InMg₄Y (space group #216) by LDA -> volume per atom 23.3 Å³/atom
Ga₂Ag₂TeSe₃ (space group #42) by PBEsol -> volume per atom 25.6 Å³/atom
zinc-blende InSb (space group F-43m) by PBEsol -> volume per atom 34.7 Å³/atom [measured: volume 34.12 Å³/atom (diffraction)]
Ti2O3 (space group P-31c) by PBE -> volume per atom 11.0 Å³/atom [measured: Ti2O3 (R-3c): volume 10.53 Å³/atom (diffraction)]
SbSe₂ (space group #15) by PET-MAD-S 1.6 (machine-learned potential) -> volume per atom 28.7 Å³/atom
TiNbO₄ (space group #31) by PBEsol -> volume per atom 11.0 Å³/atom
ScIn2BN4 (space group P3m1) by r2SCAN -> volume per atom 13.1 Å³/atom
Ca₄IBr₇ (space group #8) by AM05 -> volume per atom 34.2 Å³/atom
Al₉TiTa₂ (space group #69) by PBE -> volume per atom 16.0 Å³/atom
CdI2-type iron dibromide, uniaxially strained by +1% along [11-20] by rev-vdW-DF2 -> volume per atom 24.3 Å³/atom [measured: unstrained FeBr2 (P-3m1): volume 25.63 Å³/atom (293 K, diffraction)]
barium zinc tungstate (Ba₂ZnWO₆) (space group #225) by PBEsol -> volume per atom 13.2 Å³/atom [measured: volume 13.37 Å³/atom (diffraction)]
VNbTi₂N₄ (space group #47), -2% biaxial strain parallel to (001) by r2SCAN -> volume per atom 9.4 Å³/atom
HgSnSeTe (space group Ima2), at 6 GPa by TPSS -> volume per atom 24.3 Å³/atom
ZnHgTe₂ (space group #160) by PET-OMat-S+D3(BJ) (machine-learned potential) -> volume per atom 31.6 Å³/atom
ZnCdTe₂ (space group #156) by PBEsol -> volume per atom 31.0 Å³/atom
Ti₂LaKO₆ (space group #225) by PBEsol -> volume per atom 11.7 Å³/atom